* Al$_3$VO$_7$ (#160): r2SCAN meta-GGA theoretical density 3.37 g/cc, energy relative to competing phases 58 meV atom⁻¹, cohesive energy (E$_{coh}$) 6.22 eV per atom
* La$_2$YTa$_3$O$_{12}$ (#15): HSEsol (remark: without LO-TO splitting) highest Γ-point phonon frequency 827 1/cm
* RhAlSi$_6$ (#148): r2SCAN meta-GGA G-modulus 96 GPa, Young's modulus 231 GPa
* K$_3$Bi$_2$InS$_6$ (#164): r2SCAN+rVV10 formation enthalpy -1.0 eV per atom
* Pt3HfO8 (P2/m): r2SCAN meta-GGA theoretical density 10.12 g/cc, energy relative to competing phases 64 meV atom⁻¹, cohesive energy (E$_{coh}$) 5.20 eV per atom
* BeGeB$_2$N$_4$ (#121), (213) surface plane: r2SCAN meta-GGA (remark: may be polar) surface energy σ 2.7 J/m2
* PrLuTeO6 (I4): r2SCAN0 static dielectric constant ε$_0$ 9
* Sr$_2$Te$_7$O$_{16}$ (#143): HSE06 hybrid DFT magnetization M 0.0 μ_B/atom
* YbPdSn2 (Cmcm): r2SCAN meta-GGA magnetization M 0.0 μ_B/atom
* thortveitite (Sc$_2$Si$_2$O$_7$) (#12): HSE06 hybrid DFT magnetization M 0.0 μ_B/atom
* Mg$_3$Hf$_5$N$_8$ (#166): r2SCAN meta-GGA theoretical density 9.96 g/cc, energy relative to competing phases 20 meV atom⁻¹, cohesive energy (E$_{coh}$) 6.44 eV per atom, D(E$_F$) 0.13 per eV per atom
* SnGeTe$_2$ (#160): r2SCAN+rVV10 G-modulus 24 GPa, Young's modulus 58 GPa
* K3TaSeS3 (R3m): r2SCAN meta-GGA ε$_{elec}$ from r2SCAN 3.80
* Zr$_5$Al$_3$N (#193): r2SCAN meta-GGA bulk modulus K 120 GPa
* BiSnTe$_2$ (#166): r2SCAN+rVV10 theoretical density 7.58 g/cc, energy relative to competing phases 116 meV atom⁻¹, cohesive energy (E$_{coh}$) 2.90 eV per atom, D(E$_F$) 0.53 per eV per atom
* Ag$_3$Ru$_5$Te$_{10}$ (#14), gap: HSE06, wavelength: 365, period: 100, width: 30, height: 150: r2SCAN+rVV10, with independent particles index of refraction of the film at 365 nm 3.55, film extinction coefficient at 365 nm 2.63
* Si$_2$Te$_3$ (#178): strained cells' stresses (r2SCAN+rVV10) longitudinal modulus M passed to AMSET 30 GPa
* Hf2AlC MAX phase (P63/mmc): DFT (PBEsol) G-modulus 111 GPa, Young's modulus 264 GPa
* ZnBe$_2$S$_3$ (#44): fully quasi-harmonic phonons in HSE06 (with r2SCAN's k-mesh correction) full-QHA orientation-averaged linear expansion coefficient α$_L$ at 300 K with the HSE06 hybrid functional 7.0 ppm/°C
* hexagonal perovskite barium nickelate, temperature: 900, bands: hse06, carriers: electrons, doping: 19: AMSET without the carriers' screening of phonons (r2SCAN's bands fitted to HSE06's, with spin-orbit coupling) n-type carrier mobility at 900 K computed with AMSET 0.0 cm²/Vs, AMSET-calculated n-type mobility at 900 K along the axis with the second-highest mobility 0.0 cm²/Vs, POP share of the total electron scattering rate at 900 K (pure crystal) 99 %, electron POP scattering rate at 900 K (undoped crystal) 1551.6 per ps, AMSET-calculated mobility at 900 K for an electron concentration of 10¹⁹ cm⁻³ 0.0 cm²/Vs, electrical conductivity σ calculated with AMSET for 10¹⁹ cm⁻³ electron doping at 900 K 0.00 S/cm
* AlAsO$_4$ (#109): r2SCAN meta-GGA atomic volume 9 Å³/atom [lab value: AlAsO4 (P3121): volume = 13.63 Å³/atom (293 K, diffraction)]
* Na$_2$(H$_2$O$_2$)(PF$_6$)$_2$ (#2): r2SCAN+rVV10 bulk modulus K 19 GPa
* Cd$_2$SeS (#115): r2SCAN meta-GGA atomic volume 27 Å³/atom
* Ca$_2$AgSc$_2$Ge$_2$O$_8$(AsO$_4$) (#142): r2SCAN meta-GGA magnetization M 0.0 μ_B/atom